Computed values

We ran PBE+D3(BJ) on orthorhombic WMoSe4 (Pmmn, orthorhombic) (uniaxial strain ε = -1.5% along [001]) and found that its theoretical band gap is 0.81 eV. In experiments on Mo0.5W0.5Se2 (monolayer, P63/mmc), the optical gap is 1.65 eV (monolayer, 12 K, photoluminescence).

When orthorhombic La2PtAu (Amm2, orthorhombic) (strained +2.4% in shear between [010] and [100]) is calculated with AM05, the theoretical band gap is 0.00 eV.

We ran HSE06@PBE on monoclinic GeSiN2O (Cm, monoclinic) (uniaxial strain ε = +3% along [010]) and found that its theoretical band gap is 4.69 eV.

We ran DFT-LDA on tetragonal barium titanium oxide (-1.5% (100) biaxial strain) and found that its theoretical band gap is 1.75 eV. Experimentally, unstrained BaTiO3 (P4mm) has a band gap of 3.2 eV.

When GaAl2P2Sb (Imm2) is calculated with WC, the theoretical band gap is 0.67 eV.

We ran GGA-PBEsol on orthorhombic Si2As2O (Cmc21, orthorhombic) and found that its theoretical band gap is 0.99 eV.

When matlockite (PbFCl) (P4/nmm, tetragonal) (uniaxial strain ε = -4.5% along [001]) is calculated with GW (G0W0 from PBE), the theoretical band gap is 4.85 eV. Experimentally, unstrained PbFCl (P4/nmm) has a band gap of 5.2 eV (single crystal, reflection spectroscopy).

When fluorite-type silicon dioxide (Fm-3m, cubic) is calculated with PBE0@PBE, the theoretical band gap is 4.02 eV. Measurements on SiO2 (phase not stated) find a band gap of 9.0 eV (300 K).

When trigonal Ba3O2Se (P-3m1, trigonal) (keeping the Sr3O2Se lattice) is calculated with HSEsol, the theoretical band gap is 1.81 eV.

When Mg3B5C (Amm2) is calculated with vdW-DF-cx, the theoretical band gap is 0.00 eV.

When LuTlTe2 (I4/mcm) is calculated with r²SCAN, the theoretical band gap is 1.76 eV.

We ran GW (G0W0 from PBE) on wurtzite aluminium nitride and found that its theoretical band gap is 5.64 eV. In the lab, it shows a band gap of 6.2 eV (2H, direct).